{"compound": "Al1 Ge1 K1 O4", "space_group": "#82", "method": "r2SCAN", "hole mass (harmonic mean over directions) [m_e]": 3.566}
{"compound": "LuAP (LuAlO3)", "space_group": "#161", "method": "DD-RSH-CAM", "calculated smallest direct gap [eV]": 8.568}
{"compound": "Cu3SbTe4", "space_group": "I-42m", "method": "AM05", "volume [Å³/atom]": 27.7}
{"compound": "Al3 O7 P1", "space_group": "#160", "method": "r2SCAN+D4", "mean electronic relative permittivity": 2.775, "long-wavelength refractive index (mean over directions)": 1.666, "birefringence (extraordinary less ordinary index)": -0.010}
{"compound": "Ba2 Ca1 Sr1", "space_group": "#99", "method": "OFR2", "energy of formation [eV/atom]": 0.02}
{"compound": "Cd1 Hg1 Se1 Te3 Zn2", "space_group": "#8", "system": "-1% isotropic strain within the (001) plane", "method": "PBEsol", "remark": "without LO-TO splitting", "top optical phonon [cm-1]": 189}
{"compound": "V4 W1 Zr1", "space_group": "#216", "method": "r2SCAN", "lowest optical phonon at the zone centre (negative if imaginary) [cm⁻¹]": 149.0}
{"compound": "Li1 P1 Rh1 Y1", "space_group": "#216", "method": "LDA", "volume [Å³/atom]": 14.8}
{"compound": "Cu2 Mg1 Sr1", "space_group": "#194", "method": "PBEsol", "bulk modulus [GPa]": 43}
{"compound": "Ni2 W1", "space_group": "#191", "method": "PET-OMAD-S (machine-learned potential)", "remark": "without LO-TO splitting", "top optical phonon [cm-1]": 323}
{"compound": "magnesium germanium nitride (MgGeN2)", "space_group": "#156", "system": "-3% [0001] uniaxial strain", "method": "PET-MAD-S 1.6 (machine-learned potential)", "energy relative to the unstrained cell [meV/atom]": 10.06, "uniaxial stress, positive in tension [GPa]": -8.719}
{"compound": "Ge1 Si1 W1", "space_group": "#15", "method": "optB88-vdW", "calculated band gap [eV]": 0.00}
{"compound": "Mn1 Sn1", "space_group": "#191", "method": "PET-OMat-S (machine-learned potential)", "lowest optical phonon at the zone centre (negative if imaginary) [cm⁻¹]": 113.8}
{"compound": "Ga2BP3", "space_group": "I-4m2", "system": "on the lattice of Al2BP3", "method": "PBEsol", "mean distance to the nearest neighbour [Å]": 2.203, "mean distance from the Ga site to its 4 nearest neighbours [Å]": 2.320}
{"compound": "In2 Se5 Sn1", "space_group": "#1", "method": "HSE06", "lowest optical phonon at the zone centre (negative if imaginary) [cm⁻¹]": 31.50}
{"compound": "Cu5 Ti1", "space_group": "#65", "method": "SevenNet-l3i5 (machine-learned potential)", "volume [Å³/atom]": 12.6}
{"compound": "Ga5 Hf1 Zr2", "space_group": "#107", "method": "LDA", "volume [Å³/atom]": 16.9}
{"compound": "As1 Au5 Mg1", "space_group": "#123", "method": "r2SCAN", "volume [Å³/atom]": 18.6}
{"compound": "β-cristobalite-type germania", "space_group": "#122", "method": "r2SCAN", "volume [Å³/atom]": 16.1, "lab value": "GeO2 (P42/mnm): volume 9.20 Å³/atom (diffraction)"}
{"compound": "In5 P4 Sb1", "space_group": "#44", "method": "HSE06", "calculated smallest direct gap [eV]": 0.633}
{"compound": "C1 Hf2 N3 Ti2", "space_group": "#99", "method": "revTPSS", "density of states within about 0.2 eV of the Fermi level [states/eV per atom]": 0.325}
{"compound": "beta-SbO2", "space_group": "C2/c", "method": "DD-RSH-CAM", "calculated smallest direct gap [eV]": 4.234, "lab value": "SbO2 (Pna21): band gap 3.26 eV (powder, UV-vis absorption at room temperature)"}
{"compound": "Al1 Au1 Se2", "space_group": "#122", "method": "TASK", "mean electron mass [m_e]": 0.15}
{"compound": "Ba1 Cu1 In3", "space_group": "#119", "method": "MACE-MPA-0 (machine-learned potential)", "lowest optical phonon at the zone centre (negative if imaginary) [cm⁻¹]": -38.35}
{"compound": "Ba2 Ga1 O6 V1", "space_group": "#225", "method": "mBEEF", "volume [Å³/atom]": 12.4}
{"compound": "α-tin", "space_group": "#227", "system": "+0.8% [001] uniaxial strain", "method": "TM", "volume [Å³/atom]": 34.4, "lab value": "unstrained Sn (Fd-3m): volume 34.19 Å³/atom (diffraction)"}
{"compound": "MgCd2Hg2Te5", "space_group": "R3m", "system": "-1% biaxial strain in the (0001) plane", "method": "PBEsol", "volume [Å³/atom]": 33.7}
{"compound": "Ag1 Pb1 Sc1", "space_group": "#216", "method": "PBEsol", "energy of formation [eV/atom]": -0.29}
{"compound": "lithium arsenide (Li3As)", "space_group": "#225", "method": "PBEsol+D3", "volume [Å³/atom]": 13.6, "lab value": "Li3As (P63/mmc): volume 16.27 Å³/atom (diffraction)"}
{"compound": "Cd4 Se5 Sn1", "space_group": "#82", "system": "+3% biaxial (001) strain at constant perpendicular cell length", "method": "PBEsol", "calculated smallest direct gap [eV]": 1.374}
{"compound": "Ga1 In3 N6 Sc2", "space_group": "#12", "method": "PBEsol", "transverse speed of sound in a polycrystal [km/s]": 3.941, "elastic Debye temperature [K]": 576.5}
{"compound": "O2 Sc1 Sn1", "space_group": "#166", "method": "LDA", "density of states within about 0.2 eV of the Fermi level [states/eV per atom]": 0.104}